{"compound": "AgBe16Sn15As32 (silver beryllium tin arsenide)", "space_group": "P-4", "method": "r²SCAN", "D_calc [g/cm^3]": 5.20, "decomposition energy (negative if stable) [meV atom⁻¹]": 33, "cohesive energy E_c [eV per atom]": 3.41, "density of states at the Fermi energy [per eV per atom]": 0.16}
{"compound": "Li2Mg2Ag5 intermetallic", "space_group": "P-1", "system": "(10-1)-oriented surface", "method": "r²SCAN", "electron work function [eV]": 3.64}
{"compound": "HgZnO2 (mercury zinc oxide)", "space_group": "R-3m", "system": "(11-20)-oriented surface", "method": "r²SCAN", "γ_surf [J/m^2]": 0.53}
{"compound": "LaMgAg", "space_group": "P-62m", "system": "(21-30) surface", "method": "r²SCAN", "γ_surf [J/m^2]": 0.94}
{"compound": "B1 TiC", "method": "r2SCAN+rVV10", "heat of formation [eV per atom]": -1.01, "lab value": "formation enthalpy = -184.1 kJ/mol (298.15 K, oxygen bomb calorimetry)"}
{"compound": "GaSi31O64", "space_group": "C2", "method": "r²SCAN", "remark": "the magnetic order is undecided", "largest local moment [Bohr magnetons]": 0.15, "magnetization [T]": 0.01, "FM stabilisation energy against the most favourable competing order [meV per magnetic atom]": 23}
{"compound": "LaSb3O9", "space_group": "Cmcm", "method": "HSE06", "calculated bandgap energy [eV]": 3.51}
{"compound": "Cu2SiSe3", "space_group": "Cc", "method": "the study of doping limits (r2SCAN+rVV10, against HSE06's band edges)", "n-type doping limit below the conduction band minimum [eV]": 0.87, "p-type pinning level E_pin − E_VBM [eV]": -0.58}
{"compound": "Mn5Si", "space_group": "C2/m", "method": "r²SCAN", "heat of formation [eV per atom]": -0.11}
{"compound": "NdNiP2", "space_group": "Pnma", "method": "r²SCAN", "shear modulus G [GPa]": 53, "tensile modulus [GPa]": 137}
{"compound": "Sr4Cu2O7 (strontium copper oxide)", "space_group": "C2/m", "method": "r2SCAN+U", "heat of formation [eV per atom]": -2.17}
{"compound": "antiperovskite Sr3SnO", "system": "(210)-oriented surface", "method": "r²SCAN", "electron work function [eV]": 2.68}
{"compound": "Ca3Ag3Zn8 intermetallic", "space_group": "Immm", "system": "(123)-oriented surface", "method": "r2SCAN+rVV10", "electron work function [eV]": 3.67}
{"compound": "pyrochlore Y2Ti2O7", "space_group": "Fd-3m", "method": "r²SCAN", "heat of formation [eV per atom]": -3.66, "lab value": "formation enthalpy = -3870 kJ/mol (powder, 298.15 K, oxide melt solution calorimetry)"}
{"compound": "Mg16Ti7SnO32 (magnesium titanium tin oxide)", "space_group": "C2", "method": "r2SCANh", "calculated band-gap energy (incl. SOC) [eV]": 5.00, "D_calc [g/cm^3]": 3.74, "decomposition energy (negative if stable) [meV atom⁻¹]": 7}
{"compound": "Ag8Hg4Ge3VO16", "space_group": "Cm", "method": "r²SCAN", "atomic volume [Å³ per atom]": 15.3}